Calculated properties

Calculations on CdZn₁₂ (I4/mmm, no. 139) with r2SCAN meta-GGA yield a theoretical bandgap of 0.00 eV.
When NdScO3 (Pnma) is measured, the band gap is 5.52 eV (film, ellipsometry). With r2SCAN meta-GGA, we obtain for perovskite neodymium scandate (remark: 4f levels left out) a theoretical bandgap of 4.92 eV.
Calculations on KAuSe₂ (P4/mbm, no. 127) with GW (G0W0@r²SCAN) yield a theoretical bandgap of 1.81 eV.
In the lab, Nb2O5 (orthorhombic, Pbam) shows a band gap of 3.5 eV. With r2SCAN meta-GGA, we obtain for niobium pentoxide (Nb₂O₅) (C2, no. 5) a theoretical bandgap of 1.71 eV.